Simulation summary

Ag4In4Se5S3 in P1, no. 1 by HSE06 → calculated band gap 1.34 eV
VTeI in P21/m, no. 11 by HSE06+D3 (remark: doubtful: the k-points may have missed a band edge, or a crossing of bands) → calculated band gap 1.12 eV
Zr2TiC2 in C2/m, (010) surface, 4.7 Å film by HSE12s → calculated band gap 0.00 eV
BaCuZn2 intermetallic in R3m, no. 160 by r2SCAN → calculated band gap 0.00 eV
NbSn2Se5S in Cm, no. 8 by HISS → calculated band gap 0.00 eV
SnAsSe3 in P63mc, no. 186, nanosheet, 3 layers by HSE06+D3(BJ) → calculated band gap 0.00 eV
RhPtAl2 intermetallic in P4/mmm, no. 123 by SOGGA → calculated band gap 0.00 eV
hexagonal diamond silicon in P63/mmc, no. 194 by HSE06 → calculated band gap 0.96 eV; vs observed: band gap 1.2 eV (4-layer polytype, optical transmission)
calcium carbide (CaC12) in P6/mmm, no. 191, nanosheet, 2 layers by rev-vdW-DF2 → calculated band gap 0.00 eV; vs observed: bulk CaC12 (simple cubic): band gap 0 eV (a metal, no gap)
Ca2SF2 in P-3m1, no. 164 by HISS → calculated band gap 5.26 eV
lead titanium ruthenium oxide (Pb2TiRuO6) in Pm, no. 6 by HSE12 (remark: doubtful: the k-mesh, or the interpolation on it, may be too coarse) → calculated band gap 0.41 eV
ScZr2In3 intermetallic in Cmmm, no. 65, (100)-oriented surface, 4.4 Å film by HSE12+SOC → calculated band gap 0.00 eV
scandium(III) selenide(010) slab in P21/m, no. 11, 3.8 Å film by HSE03 → calculated band gap 2.57 eV; vs observed: bulk Sc2Se3 (Fddd): band gap 2.13 eV
Ti2Cr2C3N(11-20) slab in R-3m, no. 166, 4.4 Å film by r2SCAN+rVV10 → calculated band gap 0.00 eV
CrIr5 intermetallic in Cmmm, no. 65, (010)-oriented surface, 11.4 Å film by HSE12 → calculated band gap 0.00 eV
barium titanium nickel arsenide (BaTiNiAs2), (100)-cut slab, about 12 Å thick, with Ta for the outermost Ti by HISS → calculated band gap 0.00 eV